First-principles data

- Fe6GeO8 (Fm-3m), at 6 GPa: HSEsol magnetic moment 0.80 μB per atom
- orthorhombic FeCoB2 (Amm2): DFT (LDA) magnetic moment 0.15 μB per atom
- monoclinic CoInRu4 (Pm): DFT (PBEsol) magnetic moment 0.08 μB per atom
- tetragonal Co2CuIn2 (I4/mmm), uniaxial strain ε = -2.4% along [100]: DFT (PBEsol) magnetic moment 0.60 μB per atom
- orthorhombic Cr3CP (Cmcm), ferromagnetic: DFT (PBEsol) magnetic moment 0.08 μB per atom
- monoclinic CrMoFe2As4 (Pm): DFT (PBEsol) magnetic moment 0.51 μB per atom
- cubic Mn4Co8SnPb3 (Pm-3m), ε = +1.6% along [001], all other strain components zero: DFT (r2SCAN) magnetic moment 1.35 μB per atom
- monoclinic CrCo2Te4 (C2/m), fixed CrRh2Te4 cell: DFT (PBEsol) magnetic moment 0.59 μB per atom
- orthorhombic Pd6CoAl2 (Fmmm): DFT (r2SCAN) (remark: not the ground state) magnetic moment 0.25 μB per atom
- NpCuSe2 (P21/c): DFT (PBEsol) magnetic moment 1.00 μB per atom
- monoclinic Co2NiCu (P21/m): DFT (PBEsol) magnetic moment 0.92 μB per atom
- trigonal FeCo9Pt2 (P3m1): TM magnetic moment 1.55 μB per atom
- L21 MnFe2Si, (001)-plane biaxial strain: +1.5%: DFT (PBEsol) magnetic moment 0.75 μB per atom; vs measured: unstrained MnFe2Si (Fm-3m): saturation moment per atom 0.4625 μB (2 K, spontaneous magnetization)
- alpha-Co (P63/mmc), uniaxial strain ε = -1.6% along [1-100]: hybrid DFT (HSE06) magnetic moment 1.85 μB per atom; vs measured: unstrained Co (hcp, P63/mmc): saturation moment per atom 1.7 μB
- orthorhombic TiTaCo4Ni2 (Pmm2), fixed TiTaCo4Pt2 cell: DFT (r2SCAN) (remark: doubtful) magnetic moment 0.35 μB per atom
- EuAgGa3 (I4mm): PBEsol+SOC (remark: not the ground state) magnetic moment 1.36 μB per atom
- MnFe2Ni (P4/mmm), -1.6% biaxial strain in the (001) plane: vdW-DF-cx (remark: doubtful) magnetic moment 0.65 μB per atom
- orthorhombic Au2CoGeS4 (Pmn21), opposite spins on successive (001) layers: hybrid DFT (HSE06) magnetic moment 0.00 μB per atom
- rhombohedral MnAl2TiO6 (R3), (0001)-plane biaxial strain: -1%: LC-ωPBE (remark: not the ground state) magnetic moment 0.50 μB per atom
- trigonal Fe3CoPdNi (P3m1): WC magnetic moment 1.74 μB per atom
- ZnRhCo2C (P4/mmm): mBEEF magnetic moment 0.24 μB per atom
- tetragonal PbCoS2 (P4/nmm), opposite spins on successive (110) layers: DFT (r2SCAN) (remark: doubtful) magnetic moment 0.00 μB per atom
- tetragonal Mn3Fe3PtCo (P4mm), (001)-plane biaxial strain: +1.5%: DFT (r2SCAN) magnetic moment 2.45 μB per atom
- Co2O3 (Ia-3), on the lattice of Mn2O3: OFR2 (remark: doubtful: the cell isn't fully relaxed) magnetic moment 0.60 μB per atom
- orthorhombic Mn3FeCo2Ni6 (Pmm2), (001)-plane biaxial strain: +2%: hybrid DFT (HSE06) magnetic moment 1.82 μB per atom
- tetragonal FePdMn2N (P4/mmm): DFT (LDA) magnetic moment 1.35 μB per atom
- orthorhombic Cr3Au5 (Cmmm), at 6 GPa: GAM (remark: not the ground state) magnetic moment 1.61 μB per atom
- tetragonal CaMnSb2 (P4/nmm), (001)-plane biaxial strain: +3%: DFT (r2SCAN) magnetic moment 0.00 μB per atom
- cubic NbMnNiAl (F-43m), fixed NbMnIrAl cell: DFT (r2SCAN) magnetic moment 0.72 μB per atom
- Cs2PuO2F4 (C2/m): hybrid DFT (HSE06) magnetic moment 0.22 μB per atom
- tetragonal Y2MnNi4As3 (P-4m2), fixed Y2MnNi4P3 cell: hybrid DFT (HSE06) magnetic moment 0.42 μB per atom
- orthorhombic FeCoPt (Pnma): LDA (VWN) magnetic moment 1.53 μB per atom